Q: What does r2SCAN+rVV10 give for a Hf2Sb(001) slab in No. 139 (4.7 Å film)?
A: The electron work function is 3.61 eV.

Task: estimate the PET-OMat-S (machine-learned potential) result for a ZrAgZn2(110) slab in No. 225 (6.8 Å film).
Answer: surface energy 1.20 J m⁻²

Task: estimate the PET-OMat-S (machine-learned potential) result for LaAgMoWO8 in No. 82.
Answer: elastic stiffness constant C44 13.43 GPa, maximum zone-centre vibrational frequency of the computational cell 859.7 cm^-1, energy of mixing ΔE_mix (reference states: LaAgMo2O8 and LaAgW2O8, both in space group I-4) -1.482 meV per atom, νH 0.371, polycrystalline longitudinal sound velocity 3.917 km s⁻¹ and transverse acoustic velocity vT in polycrystalline form 1.775 km s⁻¹

Task: estimate the DFT-PBEsol result for In_Tl^{0} in K2TlInO4 in No. 10 (32-atom cell, from the pure elements).
Answer: formation energy E_f -2.18 eV

Task: estimate the DFT-PBEsol result for MgLa2NbO6 in No. 148.
Answer: density of states N(E) averaged over approximately EF ± 0.4 eV 0.452 states/eV per atom

Task: estimate the AM05 result for Mn2Ru2Rh2SiGe in No. 115.
Answer: density of states N(E) averaged over approximately EF ± 0.4 eV 0.537 states/eV per atom, spin polarisation in the vicinity of the Fermi level 84.45 % and max. atomic spin moment ms 3.382 Bohr magnetons

Task: estimate the DFT (r2SCAN) result for a (001) slab of nickel monosilicide (about 8 Å thick, with Co for the outermost Ni).
Answer: theoretical band-gap energy 0.00 eV

Q: What does HSE12s give for a Hf4C2AsTe(11-20) slab in No. 187 (5.1 Å film)?
A: The electron work function is 3.83 eV.

Task: estimate the HSE03 result for a 2D sheet of BiSb3Se4Te2 in No. 8 (1 layer).
Answer: theoretical direct band gap 1.359 eV

Q: What does DFT (r2SCAN) give for Pd6CuIn in No. 123?
A: The a is 3.933 angstrom and the c is 7.782 angstrom.

Q: What does HSE06+D3 give for a 2D sheet of rhombohedral arsenic(III) telluride (3 layers)?
A: The electron affinity (EA) is 4.25 eV.

Q: What does DFT-PBEsol give for MgSc2N in P63/mmc?
A: The density of states N(E) averaged over approximately EF ± 0.2 eV is 0.961 states/eV per atom.

Task: estimate the hybrid DFT (HSE06) result for LaY5Sb3As3 in Cm.
Answer: theoretical band-gap energy 0.00 eV

Q: What does hybrid DFT (HSE06) give for O_i^{0} in Rb2CdZn2O4 in No. 12 (36-atom cell, from the pure elements) (remark: doubtful: it includes the strain energy of another functional's geometry)?
A: The formation energy E_f is 0.79 eV.

Task: estimate the GFN1-xTB (tight binding) result for Ti2WMoSe8 in No. 44.
Answer: density of states N(E) averaged over approximately EF ± 0.4 eV 0.597 states/eV per atom

Task: estimate the rVV10 result for Sn_i^{0} in Pb2CdSn3S6 in No. 2 (36-atom cell).
Answer: theoretical E_LUMO − E_HOMO 0.048 eV

Q: What does DFT-PBEsol give for Li_Mo in tetragonal barium molybdate(VI) (1 in 8)?
A: The theoretical widest band gap in the vicinity of the Fermi level is 2.769 eV and the theoretical E_LUMO − E_HOMO is 0.000 eV.
In experiments on BaMoO4 (I41/a), the optical gap is 4.43 eV (at an unstated temperature, by optical absorption, on a single crystal).

Q: What does hybrid DFT (HSE06) give for Sc3Ti3Zn7 in R3m?
A: The density of states N(E) averaged over approximately EF ± 0.4 eV is 0.559 states/eV per atom, the spin polarisation in the vicinity of the Fermi level is -17.94 % and the max. atomic spin moment ms is 1.695 Bohr magnetons.

Q: What does DFT-PBEsol give for a neutral O vacancy (5-fold site) in Li3BiO4 in P2/c (32-atom cell, from the pure elements)?
A: The formation energy E_f is 2.26 eV.

Q: What does DFT (r2SCAN) give for Sb_Te in YAsTe in No. 62 (1 in 8)?
A: The a is 18.32 angstrom, the unit-cell edge length b is 4.072 angstrom, the c is 4.101 angstrom, the mean dopant-site bond length (CN = 5) is 3.136 angstrom and the relative change in mean atomic volume is -0.737 %.

Q: What does DFT (LDA) give for In_Al in TiCu3Al2 in No. 194 (1 in 12) (remark: doubtful: it includes the strain energy of another functional's geometry)?
A: The substitution energy is 0.86 eV.

Task: estimate the DFT (r2SCAN) result for Sc3PdO in No. 63.
Answer: density of states N(E) averaged over approximately EF ± 0.4 eV 0.750 states/eV per atom

Task: estimate the PBEsol+DMFT result for L21 HfCo2Al.
Answer: largest long-lived d-shell local moment in the paramagnetic state 0.367 Bohr magnetons and largest unscreened (instantaneous) d-shell local moment 1.415 Bohr magnetons

Q: What does DFT-PBEsol give for an Y2Sc2CSb2(100) slab in No. 139 (8.9 Å film)?
A: The density of states N(E) averaged over approximately EF ± 0.2 eV is 0.877 states/eV per atom.

Task: estimate the hybrid DFT (HSE06) result for Zn_Ga in ZrAuGaSn in No. 47 (1 in 8).
Answer: density of states N(E) averaged over approximately EF ± 0.4 eV 0.340 states/eV per atom

Q: What does DFT-PBEsol give for TaV2Rh3Ni6 in No. 12?
A: The formation energy from the elements is -0.35 eV atom⁻¹.

Task: estimate the DFT-PBEsol result for Hf3ZrZn2In5 in No. 6.
Answer: incompressibility 103 GPa

Task: estimate the DFT-PBEsol result for Nb_Hf in HfZrV4 in No. 216 (1 in 4).
Answer: a 7.216 angstrom, mean dopant-site bond length (CN = 16) 3.004 angstrom and relative change in mean atomic volume -0.813 %

Q: What does DFT-PBEsol give for a Ga2SnBi2(101) slab in No. 139 (11.2 Å film)?
A: The electron work function is 4.16 eV.

Q: What does r2SCAN-L give for CrIr5 in No. 189 (remark: doubtful: it includes the strain energy of another functional's geometry)?
A: The formation energy from the elements is -0.06 eV atom⁻¹.

Q: What does hybrid DFT (HSE06) give for a (001) slab of NiCuTe (about 12 Å thick (on the ordered crystal's own axes))?
A: The electron work function is 4.44 eV.

Q: What does r2SCAN-L give for Mg3YLu2Ir2Au in No. 38?
A: The density of states N(E) averaged over approximately EF ± 0.4 eV is 0.577 states/eV per atom.